DFT results

SevenNet-0 (machine-learned potential) run on SrCu3Si2 [P6/mmm, no. 191] finished: frequency of the lowest Γ-point optical mode (negative values denote imaginary frequencies) = 80.65 cm⁻¹
DFT (r2SCAN) run on BaSrCu3O5 [Amm2, no. 38] finished: average DOS within approximately ±0.4 eV of the Fermi level = 0.262 states/eV per atom, maximum zone-centre vibrational frequency of the computational cell = 601.3 cm⁻¹, mixing enthalpy with respect to Cmmm Sr2Cu3O5 and Cmmm Ba2Cu3O5 = 14.82 meV/atom
r2SCANh run on CsPbSb [P6_3mc, no. 186] finished: computed minimum direct energy gap = 0.946 eV
BEEF-vdW run on GaNbO4 [F-43m, no. 216] finished: mean atomic volume = 25.7 A^3/atom [experimental value: GaNbO4 (C2): volume = 12.59 Å³/atom (diffraction)]
DFT (LDA) run on GaAl2AsBi2 [P3m1, no. 156] (remark: doubtful: it includes the strain energy of another functional's geometry) finished: heat of formation = -0.06 eV/atom
HISS+SOC run on SnSe2 [P63/mmc] (remark: doubtful: it includes the strain energy of another functional's geometry) finished: energy relative to the 1T phase = 337.9 meV/atom
DFT (r2SCAN) run on Na2MoF5 [P4/mmm, no. 123] (remark: not the ground state) finished: electron effective mass = 0.63 m_0
GW (G₀W₀@r2SCAN) run on ilmenite-type ZnTiO3 finished: computed energy band gap = 4.98 eV [experimental value: band gap = 3.1 eV]
DFT-PBEsol run on TiPd2 [Fmmm, no. 69] finished: average DOS within approximately ±0.4 eV of the Fermi level = 0.643 states/eV per atom, maximum zone-centre vibrational frequency of the computational cell = 257.7 cm⁻¹
PET-MAD-S 1.6 (machine-learned potential) run on tetragonal LaVO4 finished: mean atomic volume = 15.2 A^3/atom [experimental value: LaVO4 (P21/c): volume = 13.91 Å³/atom (diffraction)]
hybrid DFT (HSE06) run on PtAg3 [Pm-3m, no. 221], +3% uniaxial strain along [111], other dimensions held finished: computed energy band gap = 0.00 eV
DFT (r2SCAN) run on Cs3PS3 [R3m, no. 160] finished: frequency of the lowest Γ-point optical mode (negative values denote imaginary frequencies) = 40.49 cm⁻¹, direction-averaged optical dielectric constant = 3.685, n_∞ (orientational average) = 1.920, birefringence (n_e − n_o) = -0.078
r2SCAN+D3(BJ) run on InAl3TeSe3 [Cm] finished: heat of formation = -0.67 eV/atom
MACE-MPA-0 (machine-learned potential) run on Cu5Al [F-43m] finished: heat of formation = 0.02 eV/atom
DFT (r2SCAN) run on B5Al2P4As3 [R3m, no. 160] finished: mean atomic volume = 14.9 A^3/atom
DFT-PBEsol run on Cs2HgGeSe4 [I-4] finished: hole effective mass m_h* harmonically averaged over directions = 0.777 m_0, G_VRH = 6.54 GPa, VRH-averaged elastic modulus E = 17.86 GPa, C11 = 42.46 GPa, C12 = 26.27 GPa, C13 = 14.28 GPa
DD-RSH-CAM run on ordered Sc0.5Ga0.5N [R-3m, no. 166] finished: computed energy band gap = 2.80 eV
hybrid DFT (HSE06) run on SrGaSb [P3m1, no. 156] finished: computed energy band gap = 0.32 eV
DFT (r2SCAN) run on KCa2InBr6 [R3, no. 146] finished: ε(0) = 10.0
DFT (r2SCAN) run on Ta4Mo [R-3m, no. 166] finished: frequency of the lowest Γ-point optical mode (negative values denote imaginary frequencies) = 124.0 cm⁻¹
DFT (r2SCAN) run on Co2C [Pnnm, no. 58], -1.2% uniaxial strain along [100] finished: frequency of the lowest Γ-point optical mode (negative values denote imaginary frequencies) = 139.6 cm⁻¹
BEEF-vdW run on BeMgZn2S4 [P-42m, no. 111] finished: bulk modulus B_0 = 70 GPa
hybrid DFT (HSE06) run on ordered Sn0.1Si0.3Ge0.6 [Cm, no. 8] finished: mean atomic volume = 23.1 A^3/atom
BLYP run on ordered Rb0.8K0.2H [R-3m, no. 166] finished: mean atomic volume = 27.8 A^3/atom